Simulation summary

Calculations on MnS2 (manganese disulphide) in No. 58 (+1.5% uniaxial strain along [100]) with AM05 yield a net magnetization of 0.00 μ_B/atom. Calculations on TiWO5 in No. 38 with PET-OMat-S (machine-learned potential) yield a cell volume per atom of 13.4 A^3/atom. With rev-vdW-DF2, we obtain for a 2D slab of SnTe2 (tin ditelluride) an E_vac − E_F of 5.11 eV. With LAK, we obtain for Ge (germanium) (remark: without LO-TO splitting) a top zone-centre optical mode of 291 cm⁻¹. As measured, it has a highest zone-centre phonon of 301 cm⁻¹ (Raman spectroscopy). Calculations on GaAl2As3 in No. 156 (-2% biaxial strain in the (11-20) plane) with DFT (r2SCAN) yield a perpendicular strain ε_⊥ along the (11-20) normal of 1.223 %. With DFT (LDA), we obtain for trigonal elemental selenium (-2% uniaxial strain along [0001]) a calculated energy band gap of 0.54 eV. Experiment gives unstrained Se (hexagonal selenium, P3121) a band gap of 1.8 eV (quoted experimental value). With SCAN, we obtain for SiGa in I-4m2 a density of electronic states g(E) within roughly 0.2 eV on either side of the Fermi level of 0.406 states/eV per atom and a mean carrier speed at the Fermi energy of 12.15 10⁵ m/s. With bond-order (force field), we obtain for wurtzite cadmium(II) telluride (started as wurtzite) a modulus of rigidity (Hill average) of 15.79 GPa, a Young's modulus (Voigt–Reuss–Hill average) of 41.48 GPa, a single-crystal elastic constant C11 of 59.35 GPa, a single-crystal elastic constant C12 of 27.79 GPa, a single-crystal elastic constant C13 of 23.79 GPa and a single-crystal elastic constant C33 of 63.53 GPa. As measured, CdTe (F-43m) has a shear modulus of 14.2 GPa. As measured, CdTe (phase not stated) has a Young's modulus of 35.9 GPa (polycrystal, 77 K, hot-pressed Irtran). With DFT (PBEsol), we obtain for TiSn3S8 in No. 166 (+1% uniaxial strain along [11-20]) an a of 7.316 Å, a unit cell dimension c of 17.19 Å, a theoretical density of 4.103 g/cm3, an average nearest-neighbor distance of 2.496 Å, a shortest center-to-vertex distance in the Ti coordination polyhedron of 2.444 Å and a first-shell Ti bond distance (max.) of 2.451 Å. Calculations on Cu2In5 in No. 139 (at 8 GPa) with DFT (PBE) yield an a of 3.093 Å, a unit cell dimension c of 28.40 Å, a theoretical density of 8.572 g/cm3, an average nearest-neighbor distance of 2.869 Å, a shortest center-to-vertex distance in the In coordination polyhedron of 2.780 Å and a first-shell In bond distance (max.) of 3.281 Å. Calculations on 1T-hafnium(IV) sulfide (+2.4% biaxial strain in the (0001) plane, other dimensions held) with GW (G0W0 from LDA) yield a calculated lowest direct bandgap of 2.905 eV. Calculations on Rb2NiTe2 in No. 71 with AM05 (remark: without LO-TO splitting) yield a top zone-centre optical mode of 256 cm⁻¹. With PBE+D3(BJ), we obtain for Nb4SSe7 in No. 156 a cell volume per atom of 20.9 A^3/atom. With DFT (r2SCAN), we obtain for WMoIrCoCu4 in No. 38 (+1% biaxial strain in the (001) plane) a first-shell Mo bond distance (max.) of 2.737 Å and a perpendicular strain ε_⊥ along the (001) normal of -1.155 %. With DFT (PBEsol), we obtain for CsAsCl4 in No. 65 a formation enthalpy of -1.09 eV per atom. Calculations on Fe13Co3 in No. 123 with DFT (r2SCAN) yield a density of electronic states g(E) within roughly 0.4 eV on either side of the Fermi level of 0.493 states/eV per atom, a near-E_F spin polarization of -46.41 % and a maximum atom-resolved spin moment of 2.770 μ_B. Calculations on CrP in P63/mmc (started as NiAs type) with DFT (PBEsol) yield a density of electronic states g(E) within roughly 0.2 eV on either side of the Fermi level of 0.604 states/eV per atom, a mean carrier speed at the Fermi energy of 3.542 10⁵ m/s, a modulus of rigidity (Hill average) of 147.3 GPa, a Young's modulus (Voigt–Reuss–Hill average) of 360.1 GPa and a ΔE (vs. Pnma phase) of 49.00 meV per atom. With DFT (PBE), we obtain for a 2D slab of SnBiSbTe4 an a of 4.412 Å, an average nearest-neighbor distance of 3.106 Å, a vertical distance between the top and bottom atoms of 11.23 Å, a shortest center-to-vertex distance in the Sb coordination polyhedron of 3.029 Å and a first-shell Sb bond distance (max.) of 3.222 Å. With PBE+D3(BJ), we obtain for sinoite (disilicon dinitride oxide) (+1.5% biaxial strain in the (010) plane) a cell volume per atom of 12.1 A^3/atom. Measurements on unstrained Si2N2O (Cmc21) find a volume of 11.70 Å³/atom (diffraction). Calculations on SnSi5C6 in P3m1 (+0.8% uniaxial strain along [0001]) with PBE0@PBE yield a calculated lowest direct bandgap of 4.025 eV. Calculations on Li5BiO in No. 216 (at 8 GPa) with PBE+D3(BJ)+SOC yield a calculated energy band gap of 0.29 eV. Calculations on Zr6CO in No. 149 with MACE-MPA-0 (machine-learned potential) yield a cell volume per atom of 18.7 A^3/atom. With rigid-ion Morse (force field), we obtain for TiSiO4 (titanium orthosilicate) in No. 65 (-1% biaxial strain in the (001) plane) (remark: without LO-TO splitting) a top zone-centre optical mode of 972 cm⁻¹. With hybrid DFT (HSE06), we obtain for ZrC (zirconium(IV) carbide) in No. 216 (on the lattice of SnC) a calculated lowest direct bandgap of 1.201 eV.